Formula	Space group	System	Theory	Remark	Calculated band gap [eV]	measured
monoclinic ordered Al1.5Ga0.5O3	Pc, #7	-1% [010] uniaxial strain	HISS	-	7.6	Al1.5Ga0.5O3 (alloy, R-3c): band gap = 7.88 eV (film, XPS energy-loss onset)
TlLiCu2Br4	I222	-	HSEsol	-	3.6	-
triclinic Ti2IrAl2	P-1, #2	-	hybrid DFT (HSE06)	-	0.0	-
tetragonal AlPdAu6	I4/mmm, #139	at the lattice parameters of MgPdAu6	WC	-	0.0	-
tetragonal SrCuSi	I4_1md, #109	-	MS0	-	0.0	-
MgAt2	P42/nmc	-	HSEsol	-	3.0	-
CuAgB2S2Se2	C2	-0.8% biaxial strain in the (010) plane	HISS	-	3.1	-
rhombohedral Zr2CO	R-3m, #166	+1% [0001] uniaxial strain	r2SCAN+SOC	-	0.0	-
TiTaP	Pmmn	-	hybrid DFT (HSE06)	-	0.0	-
tetragonal cadmium thioindate	P-42m, #111	-	HSE03	-	2.2	CdIn2S4 (Fd-3m): band gap = 2.28 eV (300 K, indirect, absorption)
hexagonal Zr6PtSb2	P-62m, #189	+3.6% (11-20) biaxial strain	hybrid DFT (HSE06)	-	0.0	-
ScIn3AlN5	R3m	+2% uniaxial strain along [1-100]	DD-RSH-CAM	-	1.6	-
rhombohedral ordered ZnS0.8Te0.2	R3m, #160	at a pressure of 1.5 GPa	GW (G₀W₀@r2SCAN)	-	1.5	-
tetragonal NaO4Cl	I-42m, #121	-	MS2	-	6.2	-
LaCoNiAs2	I-4m2	-1% uniaxial strain along [001]	hybrid DFT (HSE06)	-	0.0	-
monoclinic Sr3Ca3Pt3Ag2Au	C2, #5	+1.2% (100) biaxial strain	N12	-	0.0	-
trigonal Sr2CdI6	P-31m, #162	at a pressure of 1.5 GPa	DFT (LDA)	-	2.0	-
orthorhombic Zr2Nb2CoIrSi4	C222, #21	-	hybrid DFT (HSE06)	-	0.0	-
Cd2SeS	P-4m2	1 + 1 superlattice	AK13	-	2.3	-
monoclinic HgMn3STe3	C2, #5	-	hybrid DFT (HSE06)	-	1.3	-
tetragonal ordered Cs0.5K0.5HI2	I422, #97	at a pressure of 0.5 GPa	DFT-PBEsol	-	3.7	-
rhombohedral Na2SrGeI6	R3, #146	-	hybrid DFT (HSE06)	-	3.8	-
tetragonal Ba2Ag2SeTeF2	P4mm, #99	biaxially strained by +3% in the (100) plane, cell otherwise fixed	DFT-PBEsol	-	1.1	-
Ba4N2HBr	R-3m	+1.5% biaxial strain in the (0001) plane, other dimensions held	r2SCANh+SOC	-	2.0	-
orthorhombic Hf2Sn	Cmmm, #65	+1% (100) biaxial strain	DFT (LDA)	-	0.0	-
BaGeAs2O8	C2/m	+0.5% biaxial strain in the (001) plane	SCAN	-	3.7	-
tetragonal Y4RuCo	I422, #97	at the lattice parameters of Sc4RuCo	DFT-PBEsol	-	0.0	-
monoclinic ordered Ge0.25Si0.75	P2/m, #10	-	GFN1-xTB (tight binding)	doubtful: the gap is so narrow that the bands may be crossed or inverted	0.1	-
tetragonal AlBN2	P-4m2, #115	+1% (001) biaxial strain	DD-r2SCANH	-	4.8	-
monoclinic InGaBP3	Cm, #8	-	DD-PBE0	-	1.0	-
rhombohedral ordered In0.25Ga0.75Sb	R3m, #160	-	hybrid DFT (HSE06)	-	0.3	In0.25Ga0.75Sb (alloy, F-43m): band gap = 0.5 eV (polycrystal, 300 K, electrical and optical)
CuSc2InN	P4/mmm	-	N12	-	0.0	-